Simulation summary

Pd3AlPb2I2 in Imm2; LDA; enthalpy of formation -0.4 eV atom⁻¹
cuprite (dicopper oxide); LDA; hole effective mass (harmonic mean over directions) 0.285 m₀ [measured: hole mass 0.66 m_e (cuprite, cyclotron resonance)]
O6 Sr2 Ti1 Zr1 in P4mm; PBE; atomic volume 14 Å^3/atom
La1 O4 Pb1 Sc1 in I4mm; HSE06; calculated direct gap E_g,dir 2.988 eV
C2 Si1 Ti1 in Cm, at 6 GPa; PET-OMAD-S (machine-learned potential); atomic volume 11 Å^3/atom
Ir9Co2Zn6B5 in Pmm2; PBE; cell length a 2.867 Å; unit cell dimension b 11.25 Å; c-axis length 8.452 Å
Co3 Ge1 Pt1 Si3 in Pm, -1.2% (001) biaxial strain; vdW-DF-cx (remark: doubtful: it includes the strain energy of another functional's geometry); strain energy per atom 2.295 meV atom⁻¹
B2 ZrRu in Pm-3m, at 20 GPa; LDA+SOC; mean density of states in a window of roughly ±0.2 eV centred on E_F 0.299 states/eV per atom; avg. Fermi velocity v_F 7.128 10⁵ m/s
O4 Sn3 Zn1 in I4mm, +2% uniaxial strain parallel to [001]; PBE+D3(BJ); strain averaged over the two transverse directions -0.102 %
TiTe2, sheet; PET-MAD-S 1.6 (machine-learned potential); lowest zone-center optical phonon frequency (negative if imaginary) 92.26 cm-1
MoIrSi in F-43m, on the lattice of MoCoSi; LDA (remark: doubtful); avg. Fermi velocity v_F 4.647 10⁵ m/s
rock salt nickel monoxide, -3% (110) biaxial strain; PBE; atomic volume 9 Å^3/atom [measured: unstrained NiO (Fm-3m): volume 9.08 Å³/atom (diffraction)]
lead titanium oxide in Pm-3m, same cell size and shape as PbZrO3; mBJ; calculated energy gap 2.2 eV
Al8 As7 Sb1 in Pm, -1% (001) biaxial strain; GFN1-xTB (tight binding); atomic volume 22 Å^3/atom
C4 Mo3 Si2 Zr3 in P-3m1; SevenNet-l3i5 (machine-learned potential); enthalpy of formation -0.5 eV atom⁻¹
MoCrS6 in Fm-3m; RPBE; mean density of states in a window of roughly ±0.2 eV centred on E_F 0.885 states/eV per atom; spin polarization P close to the Fermi level 22.31 %; maximum spin magnetic moment on a single atom 1.356 μ_B
Nb1 O4 Ta1 in Cmmm; PBEsol; maximum first-shell Nb–neighbour separation r_max 2.073 Å
Al2 La1 Lu1 O6 in Imm2; LDA; calculated direct gap E_g,dir 4.403 eV
Al1 La2 O6 Sc1 in P4/mmm; PBEsol; calculated direct gap E_g,dir 2.736 eV
K2 O6 Ta1 V1 in Amm2, -2.25% (001) biaxial strain; HSE06; calculated direct gap E_g,dir 3.970 eV
MgZn2In2O6 in R3m, +2.4% biaxial strain in the (0001) plane, other dimensions held; PBE; hole effective mass (harmonic mean over directions) 2.977 m₀; strain energy per atom 14.88 meV atom⁻¹; average in-plane stress (tensile positive) 6.971 GPa
Bi2 La2 O2 S1 Se3, atomically thin sheet; revPBE+D3(BJ) (remark: doubtful); ionisation energy 5.1 eV
germanium antimonide in Fm-3m; PBE (remark: doubtful); mean density of states in a window of roughly ±0.2 eV centred on E_F 0.541 states/eV per atom
Ge2 Pb1 Se5 Si1 in Cm; PBE; enthalpy of formation -0.2 eV atom⁻¹